Simulation summary

| Crystal | Symmetry | Case | Theory | Remark | Result | measured |
|---|---|---|---|---|---|---|
| ordered Sn0.5Ge0.5Te | Pmn21 | - | rev-vdW-DF2 | - | volume 30.0 Å³ per atom | - |
| NbSSe | P-3m1 | - | vdW-DF-cx | - | formation energy -1.11 eV per atom | - |
| orthorhombic tridymite (SiO2) | C2221 | -0.75% uniaxial strain along [100] | non-SCC DFTB (tight binding) | - | energy relative to the unstrained cell 0.110 meV/atom; uniaxial stress, positive in tension -0.339 GPa | - |
| half-Heusler TiPtGe | F-43m | - | WC | - | hole mass (harmonic mean over directions) 0.645 m_e | - |
| ordered AlTe0.25Se0.25S0.5 | P3m1 | on the lattice of Ga4TeSeS2 | HSE06@PBE | - | calculated smallest direct gap 2.042 eV | - |
| Hf2WMo3N6 | P3m1 | -0.8% uniaxial strain along [0001] | r²SCAN | - | lattice constant a 2.933 Å; lattice constant c 17.04 Å; density 11.94 g/cm³; mean distance to the nearest neighbour 2.201 Å; shortest distance from W to its first shell of neighbours 2.185 Å; longest distance from W to its first shell of neighbours 2.205 Å | - |
| Cr2VWMn4 | R-3m | +2.25% biaxial strain in the (0001) plane | GGA-PBEsol | - | density of states within about 0.2 eV of the Fermi level 1.385 states/eV per atom; energy relative to the unstrained cell 14.23 meV/atom; mean in-plane stress, positive in tension 8.806 GPa | - |
| Cd3PbS4 | Pm-3m | - | MS2 | - | density of states within about 0.2 eV of the Fermi level 0.117 states/eV per atom | - |
| PbTiO2Se | P4/mmm | - | SevenNet-l3i5 (machine-learned potential) | - | lowest optical phonon at the zone centre (negative if imaginary) -383.8 cm⁻¹ | - |
| CsScBr2Cl | P4/mmm | +2.25% biaxial strain in the (110) plane, other dimensions held | PET-MAD-S 1.6 (machine-learned potential) | - | energy relative to the unstrained cell 6.891 meV/atom; mean in-plane stress, positive in tension 1.524 GPa | - |
| hexagonal-diamond Ge | - | +0.8% uniaxial strain along [11-20] | PET-OMat-S (machine-learned potential) | - | volume 24.1 Å³ per atom | unstrained Ge (Fd-3m): volume 22.64 Å³/atom (298 K, diffraction) |
| MoReSe4 | P-6m2 | at 4.5 GPa | PBE+D3(BJ) | - | density of states within about 0.2 eV of the Fermi level 0.469 states/eV per atom | - |
| ordered Si0.5Ge0.25Sn0.25 | P-4m2 | - | GFN1-xTB (tight binding) | without LO-TO splitting | highest zone-center phonon 351 cm⁻¹ | - |
| CsBe2BO3F2 | R32 | - | GGA-PBE | - | volume 14.2 Å³ per atom | volume 13.58 Å³/atom (293 K, diffraction) |
| ZnSiP2 | Pmm2 | - | HSE | doubtful: it includes the strain energy of another functional's geometry | energy relative to the I-42d order 54.28 meV/atom | - |
| Cs2AuAlI6 | P4/mmm | - | GGA-PBE | - | density of states within about 0.2 eV of the Fermi level 0.105 states/eV per atom | - |